Calculated properties

Q: What does HISS give for ZrPdSi (space group Pnma, orthorhombic) (+1.5% (001) biaxial strain)?
A: The mean atomic volume is 17 Å³/atom.

Q: What does SevenNet-0 (machine-learned potential) give for Zr3NbFe2 (space group P4/mmm, tetragonal)?
A: The mean atomic volume is 18 Å³/atom.

Q: What does DFT-r2SCAN give for Ti3Ru2Tl3 (space group P-62m, hexagonal)?
A: The mean atomic volume is 18 Å³/atom.

Task: estimate the MS-B86bl result for Hf4AuHgC2 (space group P-6m2, hexagonal).
Answer: mean atomic volume 17 Å³/atom

Task: estimate the EAM (force field) result for W5Mo7 (space group P2/m, monoclinic).
Answer: mean atomic volume 16 Å³/atom

Q: What does DFT-PBEsol give for Pb2TaNbO7 (space group Amm2, orthorhombic)?
A: The mean atomic volume is 14 Å³/atom.

Task: estimate the PET-MAD-S 1.6 (machine-learned potential) result for AgAu5In4Sb4 (space group P-1, triclinic) (pressurized to 6 GPa).
Answer: mean atomic volume 22 Å³/atom

Task: estimate the SevenNet-0 (machine-learned potential) result for Mo3Ni2AgAl15 (space group Cm, monoclinic).
Answer: mean atomic volume 15 Å³/atom

Q: What does DFT-PBEsol give for Ta3WAs4 (space group P-1, triclinic)?
A: The mean atomic volume is 17 Å³/atom.

Task: estimate the DFT (LDA) result for RbKNaP (space group P63mc).
Answer: mean atomic volume 30 Å³/atom

Q: What does DFT-r2SCAN give for Cs3MoO8 (space group I-42m, tetragonal)?
A: The mean atomic volume is 19 Å³/atom.

Task: estimate the MACE-MPA-0 (machine-learned potential) result for MoPO5 (space group C2/c, monoclinic).
Answer: mean atomic volume 13 Å³/atom
Experiment gives MoPO5 (Cc) a volume of 12.23 Å³/atom (300 K, diffraction).

Task: estimate the DFT-r2SCAN result for CuAuSn8 (space group C222).
Answer: mean atomic volume 25 Å³/atom

Task: estimate the EAM (force field) result for MgTiNi4 (space group F-43m, cubic).
Answer: mean atomic volume 14 Å³/atom

Task: estimate the Tersoff (force field) result for Si3Ge7 (space group I-4m2, tetragonal).
Answer: mean atomic volume 22 Å³/atom

Task: estimate the WC result for Ca3Y (space group Cmmm, orthorhombic) (pressurized to 2 GPa).
Answer: mean atomic volume 34 Å³/atom